Mn6Ni5Pt [P2/m] by PET-OMat-S (machine-learned potential) => compression modulus 173 GPa
SV [P-6m2] by PBEsol => density of states within about 0.2 eV of the Fermi energy 0.734 states/eV per atom, average Fermi velocity 3.567 10⁵ m/s
tetragonal O3RuSr [I4/mcm] by HSE06 => computed band gap 0.00 eV; vs experimental value: O3RuSr (phase not stated): band gap 0 eV (metallic, no gap)
CsCl-type HgMn [Pm-3m] by PBE (remark: not the ground state) => calculated density 11.54 g/cm3, mean nearest-neighbour (NN) spacing 2.879 Å, a-axis length 3.325 Å, average nearest-neighbor distance at the 8-coordinate Hg site 2.879 Å; vs experimental value: a = 3.325 Å (diffraction)